Calculated properties

Pt3ZnO6 (Cmmm) | DFT-LDA | theoretical minimum vertical band gap: 0.311 eV
2H-SiC (P6_3mc), under biaxial strain of -1% in the (0001) plane | GFN1-xTB (tight binding) | theoretical minimum vertical band gap: 4.165 eV [experimental value: unstrained SiC (3C, F-43m): smallest direct gap = 6.0 eV (298 K)]
Al2SnO5 (Cmcm) | AM05 | theoretical minimum vertical band gap: 3.421 eV
ordered Ga0.5Al0.5Sb (R3m) | DFT (PBEsol) (remark: doubtful: the gap is so narrow that the bands may be crossed or inverted) | theoretical minimum vertical band gap: 0.113 eV
zinc blende Si0.5Ge0.5, (001) biaxial strain, ε∥ = -2.25%, ε⊥ = 0 | DFT (PBEsol) | theoretical minimum vertical band gap: 1.987 eV
RbCdF3 (Pm-3m), same cell size and shape as RbZnF3 | PBE+U | theoretical minimum vertical band gap: 6.428 eV
ZrSSe, atomically thin sheet | DFT (PBEsol) | theoretical minimum vertical band gap: 1.194 eV
SnHfO4 (Cmmm) | DFT (PBEsol) | theoretical minimum vertical band gap: 2.076 eV
CdZnSnO4 (Pmc2_1) | HSE06 hybrid DFT | theoretical minimum vertical band gap: 1.989 eV
Pb2HfZrO6 (I4mm), +2% biaxial strain in the (110) plane, other dimensions held | r²SCAN+rVV10 | theoretical minimum vertical band gap: 3.045 eV
SnSi5C6 (Pm) | PBE0@PBE | theoretical minimum vertical band gap: 2.620 eV
GaAlO3 (R-3c), under 2.5 GPa pressure | vdW-DF-cx | theoretical minimum vertical band gap: 3.154 eV [experimental value: GaAlO3 (alloy, R-3c): band gap = 6.45 eV (film, XPS energy-loss onset)]
ScNbN2O (Cmmm) | GLLB-SC | theoretical minimum vertical band gap: 2.973 eV
Ag2ClBr (R-3m), +3% biaxial strain in the (0001) plane | revPBE+D3(BJ) | theoretical minimum vertical band gap: 0.710 eV
wurtzite InN (P63mc) | r²SCAN0 | theoretical minimum vertical band gap: 1.617 eV [experimental value: band gap = 0.7 eV (wurtzite, 298 K, approximate)]
K4SnTe4 (P-43m) | HSE06@PBE | theoretical minimum vertical band gap: 1.569 eV
ferroelectric LiNbO3 (R3c), +2.4% uniaxial strain along [11-20], other dimensions held | HSE06 hybrid DFT | theoretical minimum vertical band gap: 4.827 eV [experimental value: unstrained LiNbO3 (R3c): smallest direct gap = 4.0 eV (single crystal, 298 K, direct transition)]
ordered Ba0.5Sr0.5TiO3 (Pm) | revPBE | theoretical minimum vertical band gap: 2.423 eV [experimental value: Ba0.5Sr0.5TiO3 (alloy, Pm-3m): smallest direct gap = 3.96 eV (film, optical transmittance)]
InGa5N6 (Cm), under biaxial strain of +4.5% in the (001) plane | DFT-LDA | theoretical minimum vertical band gap: 0.793 eV
W2MoO9 (Cmmm), (001) biaxial strain, ε∥ = +2%, ε⊥ = 0 | HSE06@PBE | theoretical minimum vertical band gap: 2.446 eV
ordered W0.75Mo0.25Se2 (Pmm2), ε_[100] = +1.6%, uniaxial | GFN1-xTB (tight binding) | theoretical minimum vertical band gap: 1.454 eV
GaF3 (R-3c), same cell size and shape as AlF3 | PW91 | theoretical minimum vertical band gap: 5.409 eV [experimental value: unstrained GaF3 (R-3c): band gap = 9.8 eV]
ordered In0.2Ga0.8As (I-4) | DFT (PBEsol) | theoretical minimum vertical band gap: 0.221 eV [experimental value: In0.2Ga0.8As (alloy, F-43m): band gap = 1.13 eV (film, 300 K, direct; epitaxial single crystal on (100) GaAs, n = 1e17-1e18 cm-3, electroreflectance)]
K2PbSnBr6 (P4/mmm), same cell size and shape as K2PbSnI6 | DFT (PBE) | theoretical minimum vertical band gap: 1.635 eV